Simulation summary

1. orthorhombic MgZn4Se4Te [Imm2, orthorhombic]: DFT (PBEsol) theoretical band gap 1.1 eV
2. trigonal BaZrPd2Sb2 [P-3m1, trigonal], biaxially strained by -1.5% in the (0001) plane: hybrid DFT (HSE06) theoretical band gap 0.0 eV
3. trigonal HfW2S8 [P-3m1, trigonal]: rev-vdW-DF2 theoretical band gap 0.8 eV
4. PbZrO3 [P21/m], +1.2% uniaxial strain along [010]: mBJ theoretical band gap 3.7 eV
5. CaCuO2 [Cmmm]: hybrid DFT (HSE06) theoretical band gap 0.0 eV; vs observed: CaCuO2 (P4/mmm): band gap = 1.5 eV
6. monoclinic ordered ZnSe0.5Te0.5 [Cm, monoclinic]: PBE0 theoretical band gap 2.1 eV; vs observed: ZnSe0.5Te0.5 (alloy, F-43m): band gap = 2.3 eV
7. orthorhombic TiVGe2 [Pmm2, orthorhombic], biaxially strained by +1.5% in the (100) plane: LAK theoretical band gap 0.0 eV
8. tetragonal LiIn3Sb2Te2 [P-4m2, tetragonal]: DFT-LDA (remark: doubtful: the gap is so narrow that the bands may be crossed or inverted) theoretical band gap 0.1 eV
9. tetragonal FeCo9Zn2 [P4/mmm, tetragonal]: DFT (PBEsol) theoretical band gap 0.0 eV
10. tetragonal ordered Cd0.5Zn0.5Te [P4/mmm, tetragonal]: DFT (r2SCAN) theoretical band gap 0.0 eV
11. cubic Mo3Au [Pm-3n, cubic]: HSE12s theoretical band gap 0.0 eV
12. r-BN: LDA (VWN) theoretical band gap 3.9 eV; vs observed: optical gap = 5.95 eV (3-layer polytype, 8 K, micro-photoluminescence)
13. tetragonal ScRh [P4/mmm, tetragonal]: hybrid DFT (HSE06) theoretical band gap 0.0 eV; vs observed: ScRh (CsCl type, Pm-3m): band gap = 0 eV (a metal, no gap)
14. tetragonal K2HgSiTe4 [I-42m, tetragonal]: hybrid DFT (HSE06) theoretical band gap 1.6 eV
15. rhombohedral InGa2Al4N7 [R3m, rhombohedral]: WC theoretical band gap 1.4 eV
16. monoclinic ordered GaTe0.25S0.75 [Pm, monoclinic]: HSE06+D3 theoretical band gap 2.0 eV